* wurtzite cadmium telluride (10-10), 12.1 Å thin film: HSE06@PBE calculated band gap 1.82 eV; vs observed: CdTe (P63mc): band gap 1.47 eV (film, UV-Vis absorption)
* theta-alumina: HSEsol calculated band gap 6.14 eV; vs observed: band gap 7.4 eV (θ)
* Cd2 Se1 Te1 (11-20) (P3m1), 6.8 Å thin film: PBE calculated band gap 1.63 eV
* C1 Ge2 O2 (I-4m2), atomically thin sheet, 2L: PBE0@PBE calculated band gap 3.73 eV
* Nb2 Se3 (010) (P2₁/m), 5.2 Å thin film: PBE calculated band gap 0.30 eV; vs observed: bulk Nb2 Se3 (P21/m): band gap 0 eV (a metal, no gap)
* Sn2Ge2SeTe3 (Cm), (010) surface, 4.3 Å film: RPBE calculated band gap 0.85 eV
* hexagonal WO3 (P6/mmm), (11-20) surface, 8.7 Å film: PBE calculated band gap 0.74 eV; vs observed: WO3 (P6/mmm): band gap 2.81 eV (nanostructure, UV-vis diffuse reflectance)
* As1 Ga2 P1 (P3m1): HSE06@PBE calculated band gap 1.62 eV; vs observed: GaP0.5As0.5 (alloy, F-43m): band gap 2.05 eV
* Mg2 S1 Se1 (P4/mmm): r2SCAN+rVV10 calculated band gap 2.79 eV
* Al2In4Te3Se3, sheet: HSE06@PBE calculated band gap 2.26 eV
* O2 Sr1 Zr1 (11-20) (R3m), 7.3 Å thin film: r2SCAN calculated band gap 0.16 eV
* antiperovskite Sc₃InN (Pm-3m): r2SCAN calculated band gap 0.00 eV
* As2 Ba1 Co1 Ni1 (I-4m2): PBEsol calculated band gap 0.00 eV
* chalcopyrite copper gallium diselenide (110) (I-42d), 7.9 Å thin film: HSE06 calculated band gap 2.14 eV; vs observed: bulk CuGaSe2 (I-42d): band gap 1.68 eV (bulk)
* Ga1 Mn1 Ni2 (100) (I4/mmm), 3.7 Å thin film: PBEsol calculated band gap 0.00 eV; vs observed: bulk Ga1 Mn1 Ni2 (phase not stated): band gap 0 eV (metallic, no gap)
* Al2 Ga1 In1 O6 (R3): HSE06@PBE calculated band gap 4.76 eV
* Fe1 Mn1 Te2 (11-20) (P-3m1), 6.2 Å thin film: PBE calculated band gap 0.00 eV
* neighborite (sodium magnesium fluoride), (001)-oriented surface, 10.7 Å thin film: HSE06@PBE calculated band gap 8.15 eV
* AlBN2 (Cm), (010) surface, 6.7 Å film: PBE calculated band gap 1.91 eV
* magnesium metagermanate (MgGeO₃) (C2/m), (100)-oriented surface, 10.7 Å thin film: PBEsol calculated band gap 2.03 eV; vs observed: bulk MgGeO3 (Pbca): optical gap 5.68 eV (polycrystal, 295 K, diffuse reflectance)
* orthorhombic GeS (Pnma), sheet, 2 layers: rev-vdW-DF2 calculated band gap 1.44 eV; vs observed: GeS (Pnma): band gap 1.6 eV (nanostructure, 60 layers, absorption edge)
* Au2 Bi1 Sn1 (P-6m2): AM05 calculated band gap 0.00 eV
* S4 Se4 Sn3 Ti1 (R3m): HSEsol calculated band gap 0.58 eV
* tungsten diarsenide (WAs₂) (C2/m), (100)-oriented surface, 12.0 Å thin film: PBEsol calculated band gap 0.00 eV
* WMoSe4 (Pmma), sheet, 2 layers: PBEsol calculated band gap 1.09 eV; vs observed: Mo0.5W0.5Se2 (monolayer, P63/mmc): optical gap 1.57 eV (monolayer, 300 K, photoluminescence)
* cinnabar mercury telluride (P3₁21): PBE calculated band gap 0.63 eV; vs observed: HgTe (F-43m): band gap 0.0 eV (300 K)
* zirconium silicon telluride (ZrSiTe) (P4/nmm), atomically thin sheet, 1L nanosheet: r2SCAN+rVV10 calculated band gap 0.00 eV
* Cu3AgCl4 (P-43m): HSE03 calculated band gap 1.93 eV
* KNa2SbS4 (I-42m), (001) surface, 11.7 Å film: HSE06@PBE calculated band gap 3.32 eV
* S8 Sn3 Zr1 (C2/m), atomically thin sheet, 1L nanosheet: rev-vdW-DF2 calculated band gap 0.66 eV
* KO3Cl, (010) film, about 11 Å thick, with S for the outermost O: PBEsol+D3(BJ) calculated band gap 3.46 eV
* As2 O1 Sr4 (100) (I4/mmm), 9.6 Å thin film: HSE06@PBE calculated band gap 1.02 eV